{"compound": "K2SmP2S7", "space_group": "C2", "method": "HSE", "remark": "4f levels left out", "calculated Eg (direct) [eV]": 3.34, "calculated band gap including spin-orbit coupling [eV]": 3.32}
{"compound": "Cu2AuZn3", "space_group": "Immm", "system": "(010) surface", "method": "r²SCAN", "E_surf [J m⁻²]": 1.19}
{"compound": "TiO2 (titanium oxide)", "space_group": "P-31m", "method": "HSE", "calculated Eg (direct) [eV]": 3.45, "lab value": "TiO2 (anatase, I41/amd): smallest direct gap = 3.98 eV (experiment quoted from earlier work)"}
{"compound": "Nb5Rh6Sb6 (niobium rhodium antimonide)", "space_group": "Cm", "method": "r²SCAN", "cell volume per atom [Å³/atom]": 20.5}
{"compound": "La2Cu2In intermetallic", "space_group": "P4/mbm", "system": "(201) face", "method": "r²SCAN", "ΔE_H2O* (r2SCAN) [eV]": -0.81, "ΔE_NH3* (r2SCAN) [eV]": -0.82, "r2SCAN adsorption energy difference (H2O minus NH3) [eV]": 0.010}
{"compound": "CuMg8Zn6AlTe16", "space_group": "I-42m", "method": "r²SCAN", "cell volume per atom [Å³/atom]": 31.0}
{"compound": "Na2Ti4O9 (sodium titanium oxide)", "space_group": "C2/m", "method": "GGA-PBEsol", "cell volume per atom [Å³/atom]": 11.5}
{"compound": "MgZnO2 (magnesium zinc oxide)", "space_group": "Cm", "method": "r²SCAN", "cell volume per atom [Å³/atom]": 11.8}
{"compound": "Ni2Pd4GaSi5 (nickel palladium gallium silicide)", "space_group": "Pmc21", "system": "neutral Ni vacancy, nickel chemical potential at its upper limit", "method": "r²SCAN", "formation enthalpy [eV]": 2.01}
{"compound": "InGeAsO6", "space_group": "P312", "method": "r²SCAN+rVV10, averaged at 300 K", "average effective mass of holes [m_e]": 4.42}
{"compound": "Ag3Zn2Ga intermetallic", "space_group": "P21/m", "method": "r²SCAN", "E_f [eV per atom]": 0.00}
{"compound": "Fe3Sn intermetallic", "space_group": "R-3m", "method": "r²SCAN", "net spin moment [μ_B/atom]": 1.99, "lab value": "Fe3Sn (P63/mmc): net moment = 1.7 μB/atom (at 2 K, by SQUID magnetometry, on a single crystal)"}
{"compound": "LiSr2(SO4)2(OH)", "space_group": "P31", "method": "GGA-PBEsol", "cell volume per atom [Å³/atom]": 12.7}
{"compound": "antiperovskite Co3SnC", "method": "r²SCAN", "E_f [eV per atom]": 0.15}
{"compound": "ZrGe2O6", "space_group": "P-31m", "method": "r²SCAN", "shear modulus [GPa]": 126, "tensile modulus [GPa]": 321}
{"compound": "TiGe2O6", "space_group": "C2", "method": "HSE", "net spin moment [μ_B/atom]": 0.00}
{"compound": "K3Cu3As2S6", "space_group": "R32", "system": "(10-11) surface", "method": "r²SCAN", "E_surf [J m⁻²]": 0.06}
{"compound": "ScTa40Sb8Se8", "space_group": "P4/mmm", "method": "r²SCAN", "shear modulus [GPa]": 27, "tensile modulus [GPa]": 73}
{"compound": "KBaBiWO6", "space_group": "R3", "method": "r²SCAN", "cell volume per atom [Å³/atom]": 15.3}
{"compound": "BaCuGe (barium copper germanide)", "space_group": "P63/mmc", "system": "(11-24) face", "method": "GGA-PBEsol", "E_surf [J m⁻²]": 0.76}
{"compound": "Ba3PtN (barium platinum nitride)", "space_group": "Cmcm", "system": "(150) face", "method": "r²SCAN", "E_surf [J m⁻²]": 0.25}
{"compound": "NdAl3C3 (neodymium aluminum carbide)", "space_group": "R3m", "method": "HSE", "remark": "4f levels left out", "calculated E_gap [eV]": 1.01}
{"compound": "BaSc12Al6N9", "space_group": "P-31m", "method": "r²SCAN", "calculated E_gap [eV]": 0.00}
{"compound": "SiCH2", "space_group": "P3m1", "method": "HSE", "calculated Eg (direct) [eV]": 6.25}